Computed values

Crystal; Space group; System; Method; E_vac − E_F [eV]; lab value
monoclinic C3V2Zr2 (31-1); C2/m; top layer V, then Zr2C3; r2SCAN; 3.84; -
hexagonal B2Ir3Lu (0001); P6/mmm; top layer half a layer of LuB2, then 3 Ir; r2SCAN; 3.54; -
Ti2B3; Cmcm; (110) surface, ending in Ti over Ti and B; r2SCAN; 3.98; -
rhombohedral AlCFe3 (01-12); R-3m; top layer half a layer of Fe, then FeAlC; r2SCAN; 4.36; -
rhombohedral EuO6RhSr3 (10-11); R-3c; top layer Sr, then O; r2SCAN; 2.85; -
tetragonal Au3In4La (100); P4/mmm; top layer half a layer of Au2In2, then LaAuIn2; r2SCAN; 4.20; -
rhombohedral Al7Au3Ca (0001); R-3c; top layer 3 Al, then Au3Al; r2SCAN; 4.20; -
Ge2Sb2Te5; Cm; (20-1) surface, ending in Te over Ge; r²SCAN+rVV10; 4.77; Ge2Sb2Te5 (metastable rock salt, Fm-3m): work function = 5.1 eV (film, (111) face, laser photoemission)
hexagonal Mg15Si (10-11); P-6m2; top layer 4 Mg, then 4 Mg and Mg3Si; r2SCAN; 3.82; -
B19 PdTi (101); Pmma; top layer half a layer of Pd, then Ti; r2SCAN; 4.03; -
hexagonal SiSrZn (10-12); P63/mmc; top layer ZnSi, then 2 Sr; r2SCAN; 3.40; -
monoclinic CGeMn2Sc2Si (20-1); Cm; top layer Ge, then Mn; r2SCAN; 4.67; -
hexagonal CoNb4S8 (0001); P63/mmc; top layer half a layer of Co, then 4 S; r2SCAN; 5.00; -
hexagonal AgSiTm (10-10); P-62m; top layer half a layer of Ag, then Si; r2SCAN; 4.20; -
hexagonal Mn3Nb2Ni (0001); P63/mmc; top layer Nb, then 3 Mn; r2SCAN; 3.32; -
Ba2BiCu2S5; C2/m; (001) surface, ending in half a plane of Bi over S; r2SCAN; 4.50; -
orthorhombic Ba2Cu3O5 (011); Immm; top layer O, then Cu; r2SCAN; 5.65; -
tetragonal Bi2SrZn (103); I4/mmm; top layer Sr, then Zn; r²SCAN+rVV10; 2.95; -
γ′-Fe3NPd (111); -; top layer Fe3Pd, then N; r2SCAN; 4.72; -
cubic Al4Pt4Sr3 (110); I-43m; top layer half a layer of Sr, then Pt; r2SCAN; 2.63; -
V2PdPt3; Pmm2; (001) surface, ending in Pd over V; r2SCAN; 4.65; -
CaPdPtGe2; P4/nmm; (101) surface, ending in 2 Ca over PdGe; r2SCAN; 2.53; -
hexagonal Si2Ta (10-10); -; top layer Ta, then 2 Si; r2SCAN; 3.78; Si2Ta (P6222): work function = 4.71 eV (298 K)
cubic ordered Mg0.5Zn0.5Ag (110); Fm-3m; top layer MgAg2Zn, then MgAg2Zn; r2SCAN; 4.32; -
orthorhombic GaRhY (001); Pnma; top layer Ga, then Rh; r2SCAN; 4.14; -
orthorhombic In2MgPdPt2Zr3 (131); Amm2; top layer Pd0.5In (out of PdIn), then Zr; r2SCAN; 4.21; -
monoclinic FeNiP6 (001); C2/m; top layer half a layer of P, then 2 P; r2SCAN; 5.03; -
tetragonal GaZr2 (100); I4/mcm; top layer Zr, then Ga; r2SCAN; 3.02; -
cubic GaGeNi (111); F-43m; top layer Ga, then Ni; r2SCAN; 4.56; -
cubic Ge3La4 (211); I-43d; top layer La, then Ge; r2SCAN; 2.48; -
TiMo2Se4S2; P3m1; (0001) surface, ending in S over Ti, S and Se; r²SCAN+rVV10; 6.09; -
orthorhombic PtScSi (100); Pnma; top layer 2 Sc, then PtSi; r2SCAN; 3.17; -